β-gallium monoselenide by HSE06@PBE => calculated smallest direct gap 1.599 eV [measured: smallest direct gap = 1.97 eV (powder, diffuse reflectance)]
Mn2FeSn (Ama2) by DFT (PBE) => volume 13.8 Å³ per atom
TiAu4 (I4/m) by DFT (PBEsol) => density of states within about 0.2 eV of the Fermi level 0.701 states/eV per atom
alpha-gallia, (0001) facet, 4.5 Å film by rSCAN => ionization potential 6.58 eV
Pb2SnBr2I4 (P3m1), neutral I-on-Br antisite (next to 3 Sn), 36-atom cell, from the pure elements by DFT (LDA) => defect formation energy 0.31 eV
CdCl2 (R-3m), sheet, 2 layers by LDA (VWN) => calculated smallest direct gap 3.448 eV [measured: bulk CdCl2 (R-3m): band gap = 6.4 eV (single crystal, near-normal-incidence reflectance)]
cobalt disilicide (CoSi2), (110) film, about 8 Å thick, with Fe for the outermost Si by BLYP => net moment 1.01 μB per atom
Ti2AlN (P63/mmc), neutral Al antisite on the N site (AlN), 32-atom cell by DFT (PBEsol) => mean outward shift of the defect site's first shell of neighbours 0.225 Å, largest shift of a host atom 0.225 Å
karrooite (magnesium dititanate), (001) facet, 10.1 Å film by hybrid DFT (HSE06) => ionization potential 7.21 eV
Ga3AlAsSb3 (R3m), neutral Ga vacancy (VGa) (site 2 of 3), under -1.5% of biaxial strain in the (0001) plane (on the ordered crystal's own axes), 32-atom cell by DFT (PBEsol) => mean outward shift of the defect site's first shell of neighbours -0.377 Å, largest shift of a host atom 0.377 Å
SnPt2Se6 (R-3), neutral Sn-on-Se antisite, 36-atom cell by optB88-vdW => density of states within about 0.4 eV of the Fermi level 0.234 states/eV per atom
CdHg3STe3 (Pmm2) by DFT (PBE) => bulk modulus 37 GPa
ordered NiAl0.5In2.5 (P2/m) by DFT (PBE) => mean distance from Al to its 3 nearest neighbours 3.113 Å, mean distance from In to its 3 nearest neighbours 2.749 Å
BaMgGe (P4/nmm), (100) facet, 11.6 Å film by DFT (PBE) (remark: doubtful: it includes the strain energy of another functional's geometry) => surface energy 0.75 J/m²
molybdenum monophosphide (MoP) (P63/mmc), (10-10) facet, 5.5 Å film by PW91 (remark: doubtful: it includes the strain energy of another functional's geometry) => surface energy 1.48 J/m²
MgHfB4 (Pmmm), neutral Mg antisite on the Hf site (MgHf), 24-atom cell, from the pure elements by PW91 (remark: doubtful: it includes the strain energy of another functional's geometry) => defect formation energy 2.35 eV
Cd2P3I (C2/c), (001) facet, 3.7 Å film by SCAN (remark: doubtful: it includes the strain energy of another functional's geometry) => surface energy 0.43 J/m²
Sn2Si3C2Ge3 (R3m), (11-20) facet, 3.7 Å film by DFT (LDA) (remark: doubtful: the gap is so narrow that the bands may be crossed or inverted) => calculated smallest direct gap 0.053 eV
SnGeSi2O8 (P-1) by SCAN => calculated band gap 3.13 eV
Ga12SbTe8Se3 (P3), far pair by PET-OMat-S (machine-learned potential) (remark: doubtful: it includes the strain energy of another functional's geometry) => interaction energy of the pair (negative for attraction) 0.057 eV
marcasite-type ruthenium diantimonide (Pnnm), Fe-for-Ru substitution (FeRu), under -2.4% of biaxial strain in the (001) plane, 12.5% Fe by DFT (PBE) (remark: doubtful: the moment doesn't fit the electron count, so bands are partly filled on this k-mesh) => net spin moment of the cell 0.580 μB, largest spin moment on one atom 0.802 μB
zinc chromite (ZnCr2O4) (I41/amd) by r2SCAN+rVV10 => largest spin moment on one atom 2.403 μB
zirconium dodecaboride (ZrB12) (Fm-3m), (001) facet, 11.1 Å film by DFT (PBE) => work function 5.24 eV
Sn2Si4C5Ge (P3m1), neutral H interstitial, 36-atom cell by vdW-DF-cx => density of states within about 0.4 eV of the Fermi level 0.090 states/eV per atom
WMo2Si6 (C222), (001) facet, 13.2 Å film by DFT (PBEsol) => work function 4.28 eV
K2TaNbO6 (P4/mmm) by DFT (PBE) => lattice constant a 5.693 Å, lattice constant c 4.025 Å
zincblende cadmium(II) sulfide, Se-for-S substitution (SeS), 1 in 16 by DFT (PBEsol) => lattice constant a 5.853 Å, mean distance from the doped site to its 4 nearest neighbours 2.621 Å, change in volume per atom 0.806 %
InAlAsSb (R3m), neutral Al antisite on the Sb site (AlSb), 28-atom cell by r2SCANh => net spin moment of the cell 0.000 μB, largest spin moment on one atom 0.001 μB
Mg2Sn2As3 (R3m) by DFT (PBE) => lattice constant a 4.056 Å, lattice constant c 35.36 Å, density 5.051 g/cm³, mean distance to the nearest neighbour 2.746 Å, shortest distance between two atoms 2.646 Å
cubic dimagnesium stannide, (111) facet, 3.9 Å film by DFT (PBE) => electron affinity 3.40 eV
GeSi7 (R3m), B substituting for Si (site 6 of 7), 1 in 28 by DFT (LDA) (remark: doubtful: it includes the strain energy of another functional's geometry) => substitution energy 0.84 eV
ZrNi4Zn (F-43m), neutral Ni-on-Zr antisite, 24-atom cell by DFT (PBEsol) => density of states within about 0.4 eV of the Fermi level 0.884 states/eV per atom